DFT results

Within M08-HX, Ba2AuSb (space group Fm-3m) (+4.5% biaxial strain in the (001) plane) is found to have a calculated bandgap of 2.57 eV.

Within DD-RSH-CAM, PdCdF6 (space group R-3) is found to have a calculated bandgap of 7.21 eV.

tetragonal CsLiZnS2 (space group I-4m2, #119) was studied in PBEsol+D3(BJ), where its calculated bandgap equals 2.92 eV.

Hg4SnS4Te (space group R3m) was studied in TASK, where its calculated bandgap equals 0.00 eV.

Within HISS, V2O5 (space group P-1) (at 12 GPa) is found to have a calculated bandgap of 3.74 eV. When V2O5 (Pmmn) at ambient pressure is measured, the band gap is 2.3 eV.

hexagonal ScCu5 (space group P6/mmm, #191) was studied in HISS+SOC, where its calculated bandgap equals 0.00 eV.

Within DFT (r2SCAN), orthorhombic Mg3S2Se (space group Immm, #71) is found to have a calculated bandgap of 2.97 eV.

Within mBEEF, monoclinic NaO3 (space group P21, #4) (pressure: 20 GPa) is found to have a calculated bandgap of 0.00 eV.

orthorhombic BrF5 (space group Cmc21, #36) was studied in B3PW91, where its calculated bandgap equals 5.64 eV.

cubic Pd7Al (space group Fm-3m, #225) (at the lattice parameters of Ag7Al) was studied in vdW-DF3-opt1, where its calculated bandgap equals 0.00 eV.

Within HSE06+D3(BJ), AlIn3Se8 (space group Cm) is found to have a calculated bandgap of 1.08 eV.

Within hybrid DFT (HSE06), orthorhombic Ga2Al3N5 (space group Imm2, #44) (pressure: 15 GPa) is found to have a calculated bandgap of 4.53 eV. As measured, Ga2Al3N5 (alloy, P63mc) has a band gap of 5.0 eV (film, 10 K, band-edge photoluminescence peak).

rhombohedral CdHfN2 (space group R-3m, #166) (-1.6% biaxial strain parallel to (0001)) was studied in HSE12, where its calculated bandgap equals 3.23 eV.

Within hybrid DFT (HSE06), tetragonal Y3Ru2Ni (space group P4/mmm, #123) (+1% biaxial strain parallel to (110)) is found to have a calculated bandgap of 0.00 eV.

Within hybrid DFT (HSE06), orthorhombic YSc2InN4 (space group Pmm2, #25) ((010) biaxial strain, ε∥ = +2%, ε⊥ = 0) is found to have a calculated bandgap of 1.77 eV.

rhombohedral IrPt3Rh4 (space group R-3m, #166) (pressure: 1.5 GPa) was studied in DFT (PBEsol), where its calculated bandgap equals 0.00 eV.